How well do first-principles methods describe GeCl4 (P21/c)?

Volume
- calculated, vdW-DF-cx: 31.61 Å³/atom
- calculated, HSEsol: 35.33 Å³/atom
- calculated, r2SCAN+rVV10: 28.13 Å³/atom
- calculated, r2SCAN+D4: 29.26 Å³/atom
- measured: 29.76 Å³/atom (193 K, diffraction)